Formula	Symmetry	System	lab value	Functional	Remark	Result
AlBN2	No. 122	temperature: 300, grain: 20	-	Boltzmann equation in r2SCAN	-	average κ_L at room temperature (BTE, r2SCAN) 113.22 W m⁻¹ K⁻¹; smallest principal value of the lattice thermal conductivity tensor at room temperature from the Boltzmann transport equation with r²SCAN 99.39 W m⁻¹ K⁻¹; ratio of maximum to minimum directional lattice thermal conductivity at room temperature from the Boltzmann transport equation with the r2SCAN functional 1.21; r2SCAN BTE mode-averaged phonon linewidth normalized by frequency at room temperature 0.20 %; r2SCAN BTE coherent share of κ_lat at room temperature 0.00 %; r²SCAN κ_l,avg at room temperature and grain size d = 20 nm 20.2 W m⁻¹ K⁻¹
Mo2SiS6	P-3m1	temperature: 300	-	Boltzmann equation in r2SCAN+rVV10	-	average κ_L at room temperature (BTE, r2SCAN) 51.78 W m⁻¹ K⁻¹; mean relative phonon linewidth at room temperature (dispersion-corrected r2SCAN) 0.4 %; r2SCAN BTE coherent share of κ_lat at room temperature 0.23 %
HfCeO4	No. 13	temperature: 300	-	Boltzmann equation in r2SCAN	-	average κ_L at room temperature (BTE, r2SCAN) 4.81 W m⁻¹ K⁻¹; lattice thermal conductivity along the least conductive direction at room temperature (r2SCAN) 4.00 W m⁻¹ K⁻¹; ratio of maximum to minimum directional lattice thermal conductivity at room temperature from the Boltzmann transport equation with the r2SCAN functional 1.46; r2SCAN BTE mode-averaged phonon linewidth normalized by frequency at room temperature 2.58 %; r2SCAN BTE coherent share of κ_lat at room temperature 8.72 %
Be7ZnCd2Te10	No. 115	temperature: 300	-	Boltzmann equation in r2SCAN+rVV10	-	average κ_L at room temperature (BTE, r2SCAN) 8.05 W m⁻¹ K⁻¹; lattice thermal conductivity along the least conductive direction at room temperature (dispersion-corrected r2SCAN) 2.87 W m⁻¹ K⁻¹; κ_L,max/κ_L,min (r2SCAN+vdW, 300 K) 3.7; mean relative phonon linewidth at room temperature (dispersion-corrected r2SCAN) 0.9 %; r2SCAN BTE coherent share of κ_lat at room temperature 2.08 %
YGeTe3	Cmc21	temperature: 300	-	Boltzmann equation in r2SCAN+rVV10	-	average κ_L at room temperature (BTE, r2SCAN) 2.87 W m⁻¹ K⁻¹; smallest principal value of the lattice thermal conductivity tensor at room temperature from the Boltzmann transport equation with r²SCAN 0.95 W m⁻¹ K⁻¹; ratio of maximum to minimum directional lattice thermal conductivity at room temperature from the Boltzmann transport equation with the r2SCAN functional 4.10; r2SCAN BTE mode-averaged phonon linewidth normalized by frequency at room temperature 1.10 %; r2SCAN BTE coherent share of κ_lat at room temperature 2.63 %
LuSi3O	No. 164	temperature: 300	-	Boltzmann equation in r2SCAN+rVV10	-	average κ_L at room temperature (BTE, r2SCAN) 17.12 W m⁻¹ K⁻¹; lattice thermal conductivity along the least conductive direction at room temperature (dispersion-corrected r2SCAN) 6.99 W m⁻¹ K⁻¹; κ_L,max/κ_L,min (r2SCAN+vdW, 300 K) 3.2; mean relative phonon linewidth at room temperature (dispersion-corrected r2SCAN) 0.8 %; r2SCAN BTE coherent share of κ_lat at room temperature 0.94 %
Ta3BiS6	No. 182	temperature: 300	-	Boltzmann equation in r2SCAN	without scattering by electrons	average κ_L at room temperature (BTE, r2SCAN) 8.00 W m⁻¹ K⁻¹; lattice thermal conductivity along the least conductive direction at room temperature (r2SCAN) 2.45 W m⁻¹ K⁻¹; κ_L,max/κ_L,min (r2SCAN, 300 K) 4.4
GaKSb4	No. 62	temperature: 300	-	Boltzmann equation in r2SCAN+rVV10	-	average κ_L at room temperature (BTE, r2SCAN) 1.66 W m⁻¹ K⁻¹; smallest principal value of the lattice thermal conductivity tensor at room temperature from the Boltzmann transport equation with r²SCAN 0.72 W m⁻¹ K⁻¹; ratio of maximum to minimum directional lattice thermal conductivity at room temperature from the Boltzmann transport equation with the r2SCAN functional 4.88; r2SCAN BTE mode-averaged phonon linewidth normalized by frequency at room temperature 1.46 %; r2SCAN BTE coherent share of κ_lat at room temperature 4.58 %
AgCuB2Se4	I-4	temperature: 300	-	Boltzmann equation in r2SCAN	-	average κ_L at room temperature (BTE, r2SCAN) 1.81 W m⁻¹ K⁻¹; smallest principal value of the lattice thermal conductivity tensor at room temperature from the Boltzmann transport equation with r²SCAN 1.77 W m⁻¹ K⁻¹; ratio of maximum to minimum directional lattice thermal conductivity at room temperature from the Boltzmann transport equation with the r2SCAN functional 1.04; r2SCAN BTE mode-averaged phonon linewidth normalized by frequency at room temperature 3.03 %; r2SCAN BTE coherent share of κ_lat at room temperature 11.05 %
CuBiS2	No. 62	temperature: 300	thermal conductivity = 0.5 W/(m K) (300 K)	Boltzmann equation in r2SCAN+rVV10	-	average κ_L at room temperature (BTE, r2SCAN) 3.09 W m⁻¹ K⁻¹; smallest principal value of the lattice thermal conductivity tensor at room temperature from the Boltzmann transport equation with r²SCAN 1.83 W m⁻¹ K⁻¹; ratio of maximum to minimum directional lattice thermal conductivity at room temperature from the Boltzmann transport equation with the r2SCAN functional 2.40; r2SCAN BTE mode-averaged phonon linewidth normalized by frequency at room temperature 3.71 %; r2SCAN BTE coherent share of κ_lat at room temperature 3.37 %
wurtzite zinc oxide	No. 186	temperature: 300, grain: 20	thermal conductivity = 0.54 W/(cm K), or 54 W/(m K) (wurtzite, approximate value)	Boltzmann equation in r2SCAN	-	average κ_L at room temperature (BTE, r2SCAN) 48.04 W m⁻¹ K⁻¹; smallest principal value of the lattice thermal conductivity tensor at room temperature from the Boltzmann transport equation with r²SCAN 45.36 W m⁻¹ K⁻¹; ratio of maximum to minimum directional lattice thermal conductivity at room temperature from the Boltzmann transport equation with the r2SCAN functional 1.18; r2SCAN BTE mode-averaged phonon linewidth normalized by frequency at room temperature 0.78 %; r2SCAN BTE coherent share of κ_lat at room temperature 0.20 %; r²SCAN κ_l,avg at room temperature and grain size d = 20 nm 10.9 W m⁻¹ K⁻¹
HfSe2S	P21/m	temperature: 300	-	Boltzmann equation in r2SCAN+rVV10	-	average κ_L at room temperature (BTE, r2SCAN) 2.11 W m⁻¹ K⁻¹; mean relative phonon linewidth at room temperature (dispersion-corrected r2SCAN) 5.2 %; r2SCAN BTE coherent share of κ_lat at room temperature 7.00 %
GaPON2	No. 9	temperature: 300, grain: 20	-	Boltzmann equation in r2SCAN	-	average κ_L at room temperature (BTE, r2SCAN) 25.19 W m⁻¹ K⁻¹; smallest principal value of the lattice thermal conductivity tensor at room temperature from the Boltzmann transport equation with r²SCAN 20.31 W m⁻¹ K⁻¹; ratio of maximum to minimum directional lattice thermal conductivity at room temperature from the Boltzmann transport equation with the r2SCAN functional 1.48; r2SCAN BTE mode-averaged phonon linewidth normalized by frequency at room temperature 0.84 %; r2SCAN BTE coherent share of κ_lat at room temperature 0.39 %; r²SCAN κ_l,avg at room temperature and grain size d = 20 nm 5 W m⁻¹ K⁻¹
HgS	C2/c	temperature: 300	-	Boltzmann equation in r2SCAN+rVV10	-	average κ_L at room temperature (BTE, r2SCAN) 1.11 W m⁻¹ K⁻¹; smallest principal value of the lattice thermal conductivity tensor at room temperature from the Boltzmann transport equation with r²SCAN 0.85 W m⁻¹ K⁻¹; ratio of maximum to minimum directional lattice thermal conductivity at room temperature from the Boltzmann transport equation with the r2SCAN functional 1.76; r2SCAN BTE mode-averaged phonon linewidth normalized by frequency at room temperature 4.03 %; r2SCAN BTE coherent share of κ_lat at room temperature 10.48 %
Al2PN	I-42d	temperature: 300, grain: 20	-	Boltzmann equation in r2SCAN	-	average κ_L at room temperature (BTE, r2SCAN) 69.97 W m⁻¹ K⁻¹; smallest principal value of the lattice thermal conductivity tensor at room temperature from the Boltzmann transport equation with r²SCAN 66.84 W m⁻¹ K⁻¹; ratio of maximum to minimum directional lattice thermal conductivity at room temperature from the Boltzmann transport equation with the r2SCAN functional 1.07; r2SCAN BTE mode-averaged phonon linewidth normalized by frequency at room temperature 0.30 %; r2SCAN BTE coherent share of κ_lat at room temperature 1.00 %; r²SCAN κ_l,avg at room temperature and grain size d = 20 nm 11.9 W m⁻¹ K⁻¹
beta-Si3N4	P63/m	temperature: 300	thermal conductivity = 29 W/(m K) (ceramic, hot-pressed sintered body)	Boltzmann equation in r2SCAN	-	average κ_L at room temperature (BTE, r2SCAN) 194.49 W m⁻¹ K⁻¹; lattice thermal conductivity along the least conductive direction at room temperature (r2SCAN) 132.48 W m⁻¹ K⁻¹; κ_L,max/κ_L,min (r2SCAN, 300 K) 2.4; mean fractional phonon linewidth ⟨Γ/ω⟩ at room temperature from r²SCAN 0.2 %; r2SCAN BTE coherent share of κ_lat at room temperature 0.09 %
TiIrSbO6	P42nm	temperature: 300	-	Boltzmann equation in r2SCAN	-	average κ_L at room temperature (BTE, r2SCAN) 18.06 W m⁻¹ K⁻¹; smallest principal value of the lattice thermal conductivity tensor at room temperature from the Boltzmann transport equation with r²SCAN 17.32 W m⁻¹ K⁻¹; ratio of maximum to minimum directional lattice thermal conductivity at room temperature from the Boltzmann transport equation with the r2SCAN functional 1.06; r2SCAN BTE mode-averaged phonon linewidth normalized by frequency at room temperature 0.99 %; r2SCAN BTE coherent share of κ_lat at room temperature 2.18 %
tantalum borate	No. 141	temperature: 300	-	Boltzmann equation in r2SCAN	-	average κ_L at room temperature (BTE, r2SCAN) 46.18 W m⁻¹ K⁻¹; smallest principal value of the lattice thermal conductivity tensor at room temperature from the Boltzmann transport equation with r²SCAN 43.24 W m⁻¹ K⁻¹; ratio of maximum to minimum directional lattice thermal conductivity at room temperature from the Boltzmann transport equation with the r2SCAN functional 1.20; r2SCAN BTE mode-averaged phonon linewidth normalized by frequency at room temperature 0.65 %; r2SCAN BTE coherent share of κ_lat at room temperature 0.98 %
aluminum tantalate	No. 109	temperature: 300	AlTaO4 (C2/m): thermal conductivity = 3.9 W/(m K) (polycrystal, 94.5% dense, 298 K, laser flash with DSC heat capacity)	Boltzmann equation in r2SCAN	-	average κ_L at room temperature (BTE, r2SCAN) 10.86 W m⁻¹ K⁻¹; smallest principal value of the lattice thermal conductivity tensor at room temperature from the Boltzmann transport equation with r²SCAN 10.32 W m⁻¹ K⁻¹; ratio of maximum to minimum directional lattice thermal conductivity at room temperature from the Boltzmann transport equation with the r2SCAN functional 1.08; r2SCAN BTE mode-averaged phonon linewidth normalized by frequency at room temperature 1.90 %; r2SCAN BTE coherent share of κ_lat at room temperature 4.00 %
ZrBiBaCs3Te3	No. 14	temperature: 300	-	Boltzmann equation in r2SCAN	-	average κ_L at room temperature (BTE, r2SCAN) 0.20 W m⁻¹ K⁻¹; smallest principal value of the lattice thermal conductivity tensor at room temperature from the Boltzmann transport equation with r²SCAN 0.17 W m⁻¹ K⁻¹; ratio of maximum to minimum directional lattice thermal conductivity at room temperature from the Boltzmann transport equation with the r2SCAN functional 1.30; mean fractional phonon linewidth ⟨Γ/ω⟩ at room temperature from r²SCAN 4.7 %; off-diagonal share of κ_lat at room temperature with the r2SCAN meta-GGA 53 %
Be3SiAs2Se2	P-4m2	temperature: 300, grain: 20	-	Boltzmann equation in r2SCAN	-	average κ_L at room temperature (BTE, r2SCAN) 80.52 W m⁻¹ K⁻¹; smallest principal value of the lattice thermal conductivity tensor at room temperature from the Boltzmann transport equation with r²SCAN 60.67 W m⁻¹ K⁻¹; ratio of maximum to minimum directional lattice thermal conductivity at room temperature from the Boltzmann transport equation with the r2SCAN functional 1.49; r2SCAN BTE mode-averaged phonon linewidth normalized by frequency at room temperature 0.23 %; r2SCAN BTE coherent share of κ_lat at room temperature 0.09 %; r²SCAN κ_l,avg at room temperature and grain size d = 20 nm 10.16 W m⁻¹ K⁻¹
calcite-type GaBO3	R-3c	temperature: 300	-	Boltzmann equation in r2SCAN	-	average κ_L at room temperature (BTE, r2SCAN) 17.12 W m⁻¹ K⁻¹; lattice thermal conductivity along the least conductive direction at room temperature (r2SCAN) 16.9 W m⁻¹ K⁻¹; ratio of maximum to minimum directional lattice thermal conductivity at room temperature from the Boltzmann transport equation with the r2SCAN functional 1.03; r2SCAN BTE mode-averaged phonon linewidth normalized by frequency at room temperature 1.09 %; r2SCAN BTE coherent share of κ_lat at room temperature 2.10 %
spinel zinc indium sulfide	-	temperature: 300, grain: 20	-	Boltzmann equation in r2SCAN+rVV10	-	average κ_L at room temperature (BTE, r2SCAN) 7.24 W m⁻¹ K⁻¹; smallest principal value of the lattice thermal conductivity tensor at room temperature from the Boltzmann transport equation with r²SCAN 7.24 W m⁻¹ K⁻¹; ratio of maximum to minimum directional lattice thermal conductivity at room temperature from the Boltzmann transport equation with the r2SCAN functional 1.00; r2SCAN BTE mode-averaged phonon linewidth normalized by frequency at room temperature 2.39 %; r2SCAN BTE coherent share of κ_lat at room temperature 4.97 %; r²SCAN+rVV10 κ_l,avg at room temperature and grain size d = 20 nm 1.71 W m⁻¹ K⁻¹
WAl2N4	No. 148	temperature: 300	-	Boltzmann equation in r2SCAN	-	average κ_L at room temperature (BTE, r2SCAN) 33.79 W m⁻¹ K⁻¹; smallest principal value of the lattice thermal conductivity tensor at room temperature from the Boltzmann transport equation with r²SCAN 26.39 W m⁻¹ K⁻¹; ratio of maximum to minimum directional lattice thermal conductivity at room temperature from the Boltzmann transport equation with the r2SCAN functional 1.84; r2SCAN BTE mode-averaged phonon linewidth normalized by frequency at room temperature 0.37 %; r2SCAN BTE coherent share of κ_lat at room temperature 1.37 %
WTaTlO6	No. 46	temperature: 300	-	Boltzmann equation in r2SCAN	-	average κ_L at room temperature (BTE, r2SCAN) 1.63 W m⁻¹ K⁻¹; smallest principal value of the lattice thermal conductivity tensor at room temperature from the Boltzmann transport equation with r²SCAN 1.48 W m⁻¹ K⁻¹; ratio of maximum to minimum directional lattice thermal conductivity at room temperature from the Boltzmann transport equation with the r2SCAN functional 1.25; mean fractional phonon linewidth ⟨Γ/ω⟩ at room temperature from r²SCAN 6.4 %; r2SCAN BTE coherent share of κ_lat at room temperature 30.30 %
UBiBaKO7	No. 74	temperature: 300	-	Boltzmann equation in r2SCAN	-	average κ_L at room temperature (BTE, r2SCAN) 1.64 W m⁻¹ K⁻¹; smallest principal value of the lattice thermal conductivity tensor at room temperature from the Boltzmann transport equation with r²SCAN 1.35 W m⁻¹ K⁻¹; ratio of maximum to minimum directional lattice thermal conductivity at room temperature from the Boltzmann transport equation with the r2SCAN functional 1.46; r2SCAN BTE mode-averaged phonon linewidth normalized by frequency at room temperature 4.29 %; r2SCAN BTE coherent share of κ_lat at room temperature 25.55 %
Cs3WMoN5	R3c	temperature: 300	-	Boltzmann equation in r2SCAN	-	average κ_L at room temperature (BTE, r2SCAN) 0.72 W m⁻¹ K⁻¹; smallest principal value of the lattice thermal conductivity tensor at room temperature from the Boltzmann transport equation with r²SCAN 0.59 W m⁻¹ K⁻¹; ratio of maximum to minimum directional lattice thermal conductivity at room temperature from the Boltzmann transport equation with the r2SCAN functional 1.62; mean fractional phonon linewidth ⟨Γ/ω⟩ at room temperature from r²SCAN 5.0 %; off-diagonal share of κ_lat at room temperature with the r2SCAN meta-GGA 48 %
MgBe2S3	Cmc21	temperature: 300	-	Boltzmann equation in r2SCAN+rVV10	-	average κ_L at room temperature (BTE, r2SCAN) 25.22 W m⁻¹ K⁻¹; lattice thermal conductivity along the least conductive direction at room temperature (dispersion-corrected r2SCAN) 23.5 W m⁻¹ K⁻¹; ratio of maximum to minimum directional lattice thermal conductivity at room temperature from the Boltzmann transport equation with the r2SCAN functional 1.13; r2SCAN BTE mode-averaged phonon linewidth normalized by frequency at room temperature 0.62 %; r2SCAN BTE coherent share of κ_lat at room temperature 0.81 %
Cs4SiTe4	No. 218	temperature: 300	-	Boltzmann equation in r2SCAN+rVV10	-	average κ_L at room temperature (BTE, r2SCAN) 0.38 W m⁻¹ K⁻¹; smallest principal value of the lattice thermal conductivity tensor at room temperature from the Boltzmann transport equation with r²SCAN 0.38 W m⁻¹ K⁻¹; ratio of maximum to minimum directional lattice thermal conductivity at room temperature from the Boltzmann transport equation with the r2SCAN functional 1.00; mean relative phonon linewidth at room temperature (dispersion-corrected r2SCAN) 4.8 %
AuRbO2	No. 47	temperature: 300	-	Boltzmann equation in r2SCAN	-	average κ_L at room temperature (BTE, r2SCAN) 10.95 W m⁻¹ K⁻¹; lattice thermal conductivity along the least conductive direction at room temperature (r2SCAN) 1.87 W m⁻¹ K⁻¹; κ_L,max/κ_L,min (r2SCAN, 300 K) 15.1; mean fractional phonon linewidth ⟨Γ/ω⟩ at room temperature from r²SCAN 2.0 %; r2SCAN BTE coherent share of κ_lat at room temperature 1.32 %
beryllium telluride	No. 216	temperature: 300	-	Boltzmann equation in r2SCAN+rVV10	-	average κ_L at room temperature (BTE, r2SCAN) 83.51 W m⁻¹ K⁻¹; smallest principal value of the lattice thermal conductivity tensor at room temperature from the Boltzmann transport equation with r²SCAN 83.51 W m⁻¹ K⁻¹; ratio of maximum to minimum directional lattice thermal conductivity at room temperature from the Boltzmann transport equation with the r2SCAN functional 1.00; r2SCAN BTE mode-averaged phonon linewidth normalized by frequency at room temperature 0.20 %; r2SCAN BTE coherent share of κ_lat at room temperature 0.26 %
delafossite AlAuO2	No. 166	temperature: 300	-	Boltzmann equation in r2SCAN	-	average κ_L at room temperature (BTE, r2SCAN) 38.26 W m⁻¹ K⁻¹; smallest principal value of the lattice thermal conductivity tensor at room temperature from the Boltzmann transport equation with r²SCAN 34.83 W m⁻¹ K⁻¹; ratio of maximum to minimum directional lattice thermal conductivity at room temperature from the Boltzmann transport equation with the r2SCAN functional 1.15; r2SCAN BTE mode-averaged phonon linewidth normalized by frequency at room temperature 0.80 %; r2SCAN BTE coherent share of κ_lat at room temperature 0.39 %